* Mn3Al2Ge (Cmmm, orthorhombic): DFT (r2SCAN) calculated E_gap 0.00 eV
* defect chalcopyrite HgGa2Se4 (I-4, tetragonal): G0W0 with spin-orbit coupling calculated E_gap 1.96 eV [experiment: band gap = 1.95 eV]
* Ag2HgGeTe3S (P1, triclinic): r2SCANh calculated E_gap 0.87 eV
* Rb2K12Se7 (R-3, rhombohedral): hybrid DFT (HSE06) calculated E_gap 2.92 eV